Compound; Space group; System; Method; Remark; Result; lab value
sodium chromium selenide NaCrSe2; R-3m, no. 166; -; LAK; -; maximum spin magnetic moment on a single atom 3.127 Bohr magnetons; ordered moment = 2.3 μB (for Cr, neutron diffraction)
GeSi2O6; C2; neutral Ge vacancy, 36-atom cell; HSE06@PBE; -; "calculated max. energy gap near E_F 3.703 eV; calculated energy separation between the highest filled and lowest empty states 1.062 eV; total spin magnetic moment of the cell 4 Bohr magnetons; maximum spin magnetic moment on a single atom 0.535 Bohr magnetons"; -
SrNi2Ge2; I4/mmm; -; DFT-PBE; -; atomic volume 18.2 Å³/atom; -
rock-salt SnTe; -; Cu-on-Sn substitution (CuSn), 1 in 16; MACE-MPA-0 (machine-learned potential); -; ΔE_sub 0.75 eV; -
gallium aluminum nitride GaAlN2; P3m1, no. 156; (11-20) surface, 4.7 Å film; vdW-DF; -; electron affinity χ 3.79 eV; -
cadmium magnesium oxide CdMg2O3; I-4m2, no. 119; neutral Cd interstitial (Cd_{i}), 30-atom cell, from the pure elements; SevenNet-0 (machine-learned potential); -; formation energy E_f 3.29 eV; -
beta-MoB; Cmcm; (001) surface, 6.1 Å film; PW91; -; electronic DOS in a window of about ±0.2 eV centered on the Fermi energy 0.664 states/eV per atom; -
zirconium titanium oxide ZrTiO4; I-4m2, no. 119; (100) surface, 5.8 Å film; hybrid DFT (HSE06); -; ionization energy 7.66 eV; -
B2 BeCo; -; Cu-on-Be substitution (CuBe), 1 in 16; DFT (r2SCAN); doubtful; total spin magnetic moment of the cell 10.9 Bohr magnetons; -
CoPtNi intermetallic; I4mm, no. 107; (110) surface, 5.6 Å film; DFT (r2SCAN); -; magnetic moment 1.11 μB per atom; -
CoAu intermetallic; P4/mmm, no. 123; (110) surface, 7.8 Å film; DFT-PBE; -; surface energy per unit area 1.30 J m⁻²; -
TiFeB2; Pmn21; (100) surface, 4.5 Å film; DFT-PBE; not the ground state; magnetic moment 0.30 μB per atom; -
cubic Rb3Bi; Fm-3m; -; PBE+D3; -; enthalpy of formation -0.35 eV per atom; -
barium calcium fluoride BaCaF4; R-3m, no. 166; (11-20) surface, 6.2 Å film; optB88-vdW; doubtful: it includes the strain energy of another functional's geometry; surface energy per unit area 0.61 J m⁻²; -
MgAs2O6; C2/m, no. 12; -; DFT-PBEsol; -; "hole eff. mass (directional harmonic avg.) 3.033 m_0; shear modulus (VRH average) 36.59 GPa; aggregate Young's modulus Y (VRH) 89.15 GPa; highest Γ-point phonon frequency of the simulation cell 937.4 cm-1; VRH Poisson's ratio 0.218; polycrystalline longitudinal sound velocity 5.033 km/s"; -
TiTaAl4 intermetallic; Amm2, no. 38; -; PET-MAD-S 1.6 (machine-learned potential); without LO-TO splitting; highest-frequency Γ mode without LO–TO splitting 363 cm-1; -
CuBiOTe; P4/nmm, no. 129; -; DFT-PBE; -; "a-axis length 4.062 angstrom; cell length c 9.728 angstrom"; a = 4.042, c = 9.532 Å (powder XRD)
lanthanum yttrium silicide LaYSi; I4/mmm, no. 139; (100) surface, 6.7 Å film; optB88-vdW; -; electronic DOS in a window of about ±0.2 eV centered on the Fermi energy 1.410 states/eV per atom; -
roquesite (CuInS2); -; (110) surface, 3.9 Å film; hybrid DFT (HSE06); -; calculated min. direct gap 2.298 eV; bulk CuInS2 (I-42d): band gap = 1.53 eV (bulk)
Zn2BVAs4; I-4; -; DFT-PBEsol; -; atomic volume 19.4 Å³/atom; -
scheelite-type AgReO4; -; (001) surface, 8.5 Å film; HSE06@PBE; -; ionization energy 8.47 eV; -
SnGeSi; Cm, no. 8; (010) surface, 6.3 Å film, hydrogen-capped; HSEsol; -; ionization energy 5.20 eV; -
Fe3Al; Fm-3m; (110) surface, 8.0 Å film; DFT-PBEsol; -; surface energy per unit area 2.48 J m⁻²; -
Hf2SnSiO8; I-4m2, no. 119; neutral Sn-on-Hf antisite defect (SnHf) (8-fold site), 24-atom cell, from the pure elements; DFT (r2SCAN); doubtful: it includes the strain energy of another functional's geometry; formation energy E_f 6.95 eV; -
Ga2AuBi3 intermetallic; P6/mmm, no. 191; -; DFT-PBEsol; -; calculated band-gap energy 0.00 eV; -
Mg2SnSiO6; Cc, no. 9; -; DFT-PBEsol; -; enthalpy of formation -2.43 eV per atom; -
GeSe; -; Sb-on-Ge substitution (SbGe) in a sheet, 1 in 16; revPBE; doubtful; "total spin magnetic moment of the cell 0.500 Bohr magnetons; maximum spin magnetic moment on a single atom 0.190 Bohr magnetons"; -
RhNiAl2 intermetallic; P4/mmm, no. 123; (110) surface, 8.3 Å film; DFT-PBEsol; -; surface energy per unit area 1.85 J m⁻²; -
tantalum tungsten sulfide TaWS4; P-6m2, no. 187; Cl-on-S substitution (ClS) (next to 3 Ta), 25% Cl; vdW-DF-C09; doubtful: the average over energy may be far from the value at the Fermi level itself, and can even change the other way; electronic DOS in a window of about ±0.4 eV centered on the Fermi energy 0.026 states/eV per atom; -
HfSiC2; R3m, no. 160; (11-20) surface, 9.8 Å film; PBE0@PBE; -; electron affinity χ 2.32 eV; -
CdCl2-type NiCl2; R-3m; under -2% of biaxial strain in the (0001) plane; optB88-vdW; -; maximum spin magnetic moment on a single atom 1.428 Bohr magnetons; unstrained NiCl2 (CdCl2 type, R-3m): ordered moment = 2.11 μB (for Ni)
Al2PAs; P3m1, no. 156; (11-20) surface, 7.9 Å film; hybrid DFT (HSE06); -; ionization energy 6.12 eV; -